Computed values

According to DFT (r2SCAN), LiZn3Ti2V2N8 (P-4) has a shear modulus of 63 GPa and a Young's modulus of 165 GPa.
At the r2SCAN+rVV10 level, In₂AsN (Pna2₁) shows a magnetic moment of 0.00 μB/atom.
At the r2SCAN+rVV10 level, CuAl (P3̄m1) (no spin) shows a volume of 14.1 Å³/atom. Experimentally, CuAl (C2/m) has a volume of 14.03 Å³/atom (diffraction).
At the DFT (r2SCAN) level, Sr₃TiO₅ (C2/c) (no spin) shows a formation energy of -3.18 eV/atom.
According to DFT (r2SCAN), V₇Mn₅C₄ (P4/mmm) has a bulk modulus of 160 GPa.
According to DFT (r2SCAN), the (001) surface of SmScFe2Si2 (P4/nmm) has a surface energy of 0.67 J/m2.
According to DFT (r2SCAN), LaCoSi2 (R-3m) has a density of 5.88 g/cm³, an energy above competing phases of -29 meV/atom, a cohesive energy of 5.20 eV/atom and a states at Fermi level of 0.42 per eV per atom.
At the r2SCAN+U+rVV10 level, MnCrF₇ (C222₁) shows a volume of 10.9 Å³/atom.
At the DFT (r2SCAN) level, the (10-10) surface of Sc3PtZn2 (P-3m1) shows a surface energy of 1.50 J/m2.
At the r2SCAN+rVV10 level, CrZr₂AsSe₄ (C2/m) shows a density of 5.64 g/cm³, a cohesive energy of 4.80 eV/atom and a states at Fermi level of 0.303 per eV per atom.
According to DFT (r2SCAN), Mn₃Zn₂Ge₅ (P4/mmm) (remark: the magnetic order is undecided) has a largest atomic moment of 3.31 μB, a magnetisation of 0.17 T, a size of the spin polarisation at Fermi level of 12 % and a lead of parallel spins over the best other order of -68 meV per magnetic atom.
At the hybrid DFT (HSE06) level, KMnO₄ (Pnna) shows a computed band gap of 3.51 eV.
According to DFT (PBEsol), In3B4 (P-3m1) has a formation energy of 0.10 eV/atom.
At the DFT (r2SCAN) level, CaC₂ (P2) shows a volume of 16.2 Å³/atom. Experimentally, CaC2 (P-1) has a volume of 16.32 Å³/atom (diffraction).
According to r2SCAN+DMFT at 600 K with a fixed double counting, paramagnetic, Cr₃MnSi₄ (R3) (double counting: fixed, bands: r2scan, kelvin: 600) has a paramagnet's gap by DMFT of 0.0 eV, a paramagnet's largest lasting local moment along one axis by DMFT of 0.71 μB and a largest instantaneous local moment along one axis by DMFT of 2.01 μB.
According to DFT (r2SCAN), CoGa₆O (R3̄m) has a formation energy of -0.31 eV/atom.
At the r2SCAN+DMFT at 600 K with a fixed double counting, paramagnetic level, Mn₅NiSi₆ (P2₁/m) shows a paramagnet's gap by DMFT of 0.0 eV, a largest instantaneous local moment along one axis by DMFT of 2.17 μB and a paramagnet's largest lasting local moment along one axis by DMFT of 1.09 μB.
According to r2SCAN+rVV10, BaSO4 (P4/nmm) has a volume of 14.1 Å³/atom. Experiment gives BaSO4 (Pnma) a volume of 14.45 Å³/atom (diffraction).
According to r2SCAN+rVV10, MgB₄O₇ (Cmcm) has a density of 3.31 g/cm³, an energy above competing phases of -28 meV/atom and a cohesive energy of 6.64 eV/atom.
According to r2SCAN+U+rVV10, AuCrF₇ (P1) has a magnetic moment of 0.00 μB/atom.
At the DFT (r2SCAN) level, Mg₄Co₅Ru₃ (P6̄m2) shows a computed band gap of 0.00 eV.
At the DFT (r2SCAN) level, the (0001) surface of SrYMgZr2N5 (R3m) (remark: may be polar) shows a surface energy of 1.66 J/m2.
At the r2SCAN+rVV10 level, Th5CdAs4 (R-3m) shows a shear modulus of 42 GPa and a Young's modulus of 109 GPa.
According to DFT (r2SCAN), V2RuAu (I4/mmm) has a formation energy of -0.13 eV/atom.